Task: estimate the DFT (PBEsol) result for a (10-10)-oriented surface of silver monofluoride (AgF) (P6₃/mmc) (10.6 Å thick).
Answer: surface energy 0.34 J/m²

Task: estimate the rVV10 result for InSb₃S₂Te₄ (P1) (remark: without LO-TO splitting).
Answer: highest zone-center phonon 233 cm⁻¹

Q: What does DFT-LDA give for Zr-site Hf (Hf_Zr) in ZrTi₂AgN (P4/mmm) (doped with 12.5% hafnium)?
A: The density of states within about 0.4 eV of the Fermi level is 0.828 states/eV per atom.

Task: estimate the HSE06 hybrid DFT result for a (10-11)-oriented surface of potassium trifluorostannate(II) (KSnF₃) (R-3) (10.7 Å thick).
Answer: mean distance to the nearest neighbour 2.175 Å, distance between the film's outermost nuclei 10.14 Å and shortest distance between two atoms 2.032 Å

Q: What does r2SCAN meta-GGA give for Zr4ZnIn (C2/m)?
A: The volume is 21.4 Å³ per atom.

Task: estimate the r2SCAN+D3(BJ) result for Si substituting for Se (site 3 of 4) in 6R-TaSe2 (R3m) (1 in 16).
Answer: density of states within about 0.4 eV of the Fermi level 0.457 states/eV per atom

Task: estimate the DFT-LDA result for TaPd₂Zn (P4/mmm).
Answer: density of states within about 0.2 eV of the Fermi level 0.485 states/eV per atom and mean Fermi velocity 5.226 10⁵ m/s

Q: What does DFT (PBEsol) give for a (001) film of FeRh2Al8 (about 11 Å thick (on the ordered crystal's own axes), with In for the outermost Al)?
A: The density of states within about 0.2 eV of the Fermi level is 0.374 states/eV per atom.

Task: estimate the SevenNet-0 (machine-learned potential) result for Ag₄Ga₄Se₇S (P1).
Answer: transverse speed of sound in a polycrystal 1.604 km/s and elastic Debye temperature 183.1 K

Task: estimate the HSE06 hybrid DFT result for LaZrNi₄Ga₂ (P-6m2).
Answer: density of states within about 0.4 eV of the Fermi level 0.514 states/eV per atom

Task: estimate the HISS result for W₃S₂ (I4/mmm).
Answer: density of states within about 0.4 eV of the Fermi level 0.591 states/eV per atom

Task: estimate the DFT (PBEsol) result for La-site Mg (Mg_La) in LaNi₂O₄ (C2/c) (1/4 substitution) (remark: doubtful: it relaxed to a cell whose proportions differ from the given one's by over 8%).
Answer: density of states within about 0.4 eV of the Fermi level 0.588 states/eV per atom, spin polarisation near the Fermi level -52.79 %, net spin moment of the cell 4.999 μB and largest spin moment on one atom 0.488 μB

Q: What does DFT (PBEsol) give for a (001)-oriented surface of YbPdZn (Pnma) (11.7 Å thick)?
A: The surface energy is 1.28 J/m².

Task: estimate the mBEEF result for CoMg₃In (P4/mmm).
Answer: volume 21.9 Å³ per atom

Q: What does r2SCAN+SOC give for the (001) surface of Fr2SnI4 (I4/mmm) (9.6 Å film) (remark: doubtful: it includes the strain energy of another functional's geometry)?
A: The surface energy is 0.07 J/m².

Q: What does r2SCAN+rVV10 give for a (11-20)-oriented surface of CdHg₂ZnS₄ (P3m1) (8.1 Å thick)?
A: The electron affinity is 4.44 eV.

Q: What does HSE06 hybrid DFT give for WCu4 (C2/m)?
A: The calculated band gap is 0.00 eV.

Q: What does DFT (PBEsol) give for ScAuSnS4 (Imma)?
A: The shear modulus (Hill average) is 23.15 GPa, the Young's modulus (Hill average) is 63.49 GPa, the highest zone-centre vibration of the computed cell is 365.8 cm⁻¹, the Poisson's ratio (Hill average) is 0.371, the longitudinal speed of sound in a polycrystal is 4.567 km/s and the transverse speed of sound in a polycrystal is 2.068 km/s.

Q: What does DFT (PBEsol) give for neutral In on the P site (In_P) in InBPAs (Pmm2) (32-atom supercell, referenced to the pure elements)?
A: The formation energy is 1.23 eV.

Q: What does TASK give for a (100)-oriented surface of Ca₂Al₃ (Fdd2) (12.7 Å thick)?
A: The work function is 2.76 eV.

Q: What does BEEF-vdW give for La2ZnTiO6 (P21/c)?
A: The calculated band gap is 3.01 eV.
Measurements on it find a band gap of 3.9 eV (powder, diffuse reflectance).

Q: What does HSE06 hybrid DFT give for Si-site Sb (Sb_Si) in HfGe₂SiO₈ (Pm) (1/4 substitution)?
A: The substitution energy is 5.26 eV.

Task: estimate the HSE06 hybrid DFT result for the (100) surface of CsSrCl3 (P4/mbm) (15.5 Å film).
Answer: calculated band gap 5.93 eV

Q: What does SCAN+rVV10 give for neutral Cr on the vanadium site (Cr_V) in V₂Cr₃ (I4/mmm) (supercell of 25 atoms, under vanadium-rich conditions) (remark: doubtful: it includes the strain energy of another functional's geometry)?
A: The formation energy is 0.36 eV.